DFT-PBE gives InGa3B4O12 in R32 (-0.8% biaxial strain in the (0001) plane) an energy relative to the unstrained cell of 1.934 meV/atom and a mean in-plane stress, positive in tension of -3.645 GPa.

DFT-PBE gives PtPdNi2Si4 in Pm, No. 6 a shortest distance from Ni to its first shell of neighbours of 2.320 Å and a longest distance from Ni to its first shell of neighbours of 2.821 Å.

DFT-PBE predicts that ScTiN2 in Pmmn, No. 59 (ε_[010] = +1%, uniaxial) has a lattice constant a of 3.075 Å, a lattice constant b of 4.426 Å, a lattice constant c of 6.186 Å, a density of 4.768 g/cm³, a mean distance to the nearest neighbour of 2.151 Å and a shortest distance from Sc to its first shell of neighbours of 2.209 Å.

DFT-PBEsol gives Cs2Pb2Cl3Br3 in P4mm, No. 99 a density of 4.446 g/cm³, a mean distance to the nearest neighbour of 3.038 Å, a lattice constant a of 5.755 Å and a lattice constant c of 11.57 Å.

DFT (LDA) gives zinc metal in Fm-3m, No. 225 (remark: doubtful) a density of states at the Fermi level of 0.312 states/eV per atom and a mean Fermi velocity of 13.12 10⁵ m/s.

SevenNet-l3i5 (machine-learned potential) predicts that CaTaO3 in Pm-3m, No. 221 has a formation energy of -2.76 eV per atom.

PET-OMat-S (machine-learned potential) predicts that NbNiAl2 in I-4m2, No. 119 has an elastic constant C44 of 37.09 GPa, a Poisson's ratio (Hill average) of 0.346, a longitudinal speed of sound in a polycrystal of 5.838 km/s, a transverse speed of sound in a polycrystal of 2.830 km/s and an elastic Debye temperature of 385.5 K.

SevenNet-0 (machine-learned potential) predicts that Pb2HfZrO6 in P4/mmm, No. 123 has a volume of 14.6 Å³ per atom.

r2SCAN+rVV10 gives SnZnO2 in P4mm, No. 99 (under 3 GPa) a lattice constant a of 3.789 Å, a lattice constant c of 4.217 Å, a density of 5.927 g/cm³, a mean distance to the nearest neighbour of 2.037 Å, a shortest distance from O to its first shell of neighbours of 1.989 Å and a longest distance from O to its first shell of neighbours of 2.182 Å.

TPSS gives triiron silicide in Fm-3m, No. 225 a density of states within about 0.2 eV of the Fermi level of 0.742 states/eV per atom, a mean Fermi velocity of 2.501 10⁵ m/s, a spin polarisation near the Fermi level of -3.81 % and a largest spin moment on one atom of 2.478 μB. Experimentally, it has an ordered moment of 2.2 μB (DO3, for Fe, B site).

SevenNet-0 (machine-learned potential) predicts that K4TeO5 in P-1, No. 2 has a shear modulus (Hill average) of 18.42 GPa, a Young's modulus (Hill average) of 46.79 GPa, a Poisson's ratio (Hill average) of 0.270, a longitudinal speed of sound in a polycrystal of 4.141 km/s, a transverse speed of sound in a polycrystal of 2.323 km/s and an elastic Debye temperature of 295.3 K.

MACE-MPA-0 (machine-learned potential) gives Ta3Re7 in P3m1, No. 156 a lowest optical phonon at the zone centre (negative if imaginary) of -64.77 cm⁻¹.

DFT (LDA) predicts that lead metastannate in Amm2, No. 38 (remark: doubtful: it includes the strain energy of another functional's geometry) has a formation energy of -1.66 eV per atom.

PBE+U gives Cs2KMn2O4 in Cmcm, No. 63 a net magnetic moment of 0.78 μB per atom.

optB88-vdW predicts that 1T-stannic selenide in P-3m1, No. 164 has a lowest optical phonon at the zone centre (negative if imaginary) of 116.9 cm⁻¹.

DFT-PBE gives HfMoN2 in P-3m1, No. 164 a mean Fermi velocity of 3.783 10⁵ m/s.

GFN1-xTB (tight binding) predicts that Co4GeSi3 in P21, No. 4 (shear strain of +6.75% between the [100] and [010] directions) has an energy relative to the unstrained cell of 10.80 meV/atom and a shear stress of 4.375 GPa.

DFT-HSE06 gives FeTaO4 in P21/c (remark: not the ground state) a calculated band gap of 2.51 eV.

DFT-PBE predicts that SiC4 in R3m, No. 160 (+2% biaxial (0001) strain at constant perpendicular cell length) has an energy relative to the unstrained cell of 13.09 meV/atom and a mean in-plane stress, positive in tension of 13.45 GPa.

DFT-PBEsol gives CoNiSi4 in P4/mmm, No. 123 a lattice constant a of 3.768 Å, a lattice constant c of 5.341 Å, a density of 5.036 g/cm³ and a mean distance to the nearest neighbour of 2.301 Å.

LDA+U predicts that WVO4 in Cmmm, No. 65 (ferromagnetic) has a volume of 10.5 Å³ per atom.

MS2 gives Sn2HfTiO6 in I4mm, No. 107 a calculated band gap of 1.43 eV.

SevenNet-0 (machine-learned potential) predicts that ScFe3Mn3Sn6 in P6mm, No. 183 (biaxial ε_∥ = +0.75%, (0001) plane) has an energy relative to the unstrained cell of 1.030 meV/atom and a mean in-plane stress, positive in tension of 1.232 GPa.

DFT-PBEsol gives LuYAl2O6 in I-42m, No. 121 a volume of 9.8 Å³ per atom.

DFT-PBEsol gives ScInN2 in C2/m, No. 12 (biaxial ε_∥ = -1%, (001) plane) a volume of 11.7 Å³ per atom.

mBJ predicts that Li2TaNbO6 in R-3 has a hole mass (harmonic mean over directions) of 2.314 m_e.

r2SCAN+D3(BJ) predicts that K6NBr3 in Fm-3m, No. 225 (remark: doubtful: it includes the strain energy of another functional's geometry) has a formation energy of -1.04 eV per atom.

HSE03 predicts that platinum ditelluride in Fd-3m, No. 227 has a calculated band gap of 0.00 eV. Measurements on PtTe2 (layered 1T, P-3m1) find a band gap of 0.5 eV (monolayer, scanning tunneling spectroscopy).

SCAN predicts that In4Al2P5Sb in Pm, No. 6 (ε_[001] = -4.5%, uniaxial) (remark: doubtful: it includes the strain energy of another functional's geometry) has an energy relative to the unstrained cell of 19.93 meV/atom.

PET-OMat-S (machine-learned potential) predicts that NbMnN in I41md (-1% biaxial strain in the (001) plane) has an energy relative to the unstrained cell of 2.926 meV/atom and a mean in-plane stress, positive in tension of -3.584 GPa.

DFT (LDA) predicts that copper aluminium ditelluride in P3m1, No. 156 (+1% biaxial (0001) strain at constant perpendicular cell length) has a lowest optical phonon at the zone centre (negative if imaginary) of 31.93 cm⁻¹.

HSE06@PBE gives rutile SnO2 in P42/mnm a calculated smallest direct gap of 3.005 eV. In the lab, it shows a band gap of 3.5 eV (rutile).